DFT results

At the r²SCAN level, K2Pb2Si2O9 [Cmcm] shows a formation energy of -1.99 eV/atom.
At the r²SCAN level, Fe2N [Pbcn] shows a formation energy of 0.00 eV/atom. When it is measured, the formation enthalpy is -3.8 kJ/mol (orthorhombic, 298 K).
According to r²SCAN, Lu2ZrSbO4 [P4/mmm, #123] has a formation energy of -3.18 eV/atom.
According to r²SCAN, Cu5Al [P-62m] has a formation energy of -0.14 eV/atom.
According to GGA-PBE, La2MnI [P-6m2, #187] has a formation energy of -0.21 eV/atom.
At the r²SCAN level, NaBiHgF6 [P3] shows a formation energy of -2.39 eV/atom.
According to GGA-PBE, Hf2TiO6 [P21/c] has a formation energy of -3.28 eV/atom.
At the r²SCAN level, Ti9Ni7 [Amm2, #38] (spin-paired calculation) shows a formation energy of -0.24 eV/atom.
According to r²SCAN, K4CuO2Br2 [Ibam, #72] has a formation energy of -1.48 eV/atom.
According to r²SCAN+rVV10, NaAgS [F-43m, #216] has a formation energy of -0.67 eV/atom.
According to r²SCAN+rVV10, IrTcCl6 [P-31m] has a formation energy of -0.81 eV/atom.
According to r²SCAN+D4, P3O4F5 [Cmc21, #36] has a formation energy of -2.39 eV/atom.
According to r²SCAN, Li2AuBi [P-3m1, #164] has a formation energy of -0.45 eV/atom.
At the r²SCAN+rVV10 level, α-Fe2O3 [R-3c] shows a formation energy of -1.74 eV/atom. In the lab, it shows a formation enthalpy of -825.5 kJ/mol (298 K).
At the r²SCAN level, LaB9 [P-3m1, #164] shows a formation energy of -0.42 eV/atom.
According to r²SCAN, Tl2TeI2Cl4 [I4/m, #87] has a formation energy of -0.79 eV/atom.
At the r²SCAN level, TmRh6As4 [P-6m2, #187] shows a formation energy of -0.75 eV/atom.
At the r²SCAN+rVV10 level, SrCa2Cl6 [C2/c] shows a formation energy of -2.81 eV/atom.
According to r²SCAN, La8Sb3I8 [P-3m1, #164] has a formation energy of -1.55 eV/atom.
According to r²SCAN+rVV10, La2NI [P63/mmc] has a formation energy of -1.53 eV/atom.
At the HSE06+D3 level, SrCu2Se2 [Pnnm, #58] shows a formation energy of -1.01 eV/atom.
According to r²SCAN, FeCo3B4 [Pmm2, #25] has a formation energy of -0.25 eV/atom.
At the r²SCAN level, LaNiSi3 [I4mm, #107] shows a formation energy of -0.67 eV/atom.
At the r²SCAN+rVV10 level, Rb3AgSnO5 [P-1] shows a formation energy of -1.37 eV/atom.
According to GGA-PBE, Mn2Fe2Co3Ni [P4/mmm, #123] has a formation energy of -0.04 eV/atom.
According to r²SCAN, SrCaSeS [P4mm, #99] has a formation energy of -2.37 eV/atom.
At the HSE level, Cu2HfN2 [P-3m1, #164] shows a formation energy of -0.48 eV/atom.
At the GGA-PBE level, NaGdSe2 [R-3m, #166] shows a formation energy of -1.72 eV/atom.
At the r²SCAN level, YSn3 [Amm2, #38] shows a formation energy of -0.36 eV/atom. When YSn3 (Pm-3m) is measured, the formation enthalpy is -209.2 kJ/mol, or -0.5421 eV/atom (calorimetry).
According to r²SCAN, TlCr5S8 [C2/m, #12] has a formation energy of -1.01 eV/atom.
According to GGA-PBEsol, NaLuW2O8 [I-4] has a formation energy of -2.54 eV/atom.
At the r²SCAN level, NaHg [P63/mmc, #194] shows a formation energy of -0.21 eV/atom. In experiments on NaHg (phase not stated), the formation enthalpy is -11.3 kcal/mol (298 K).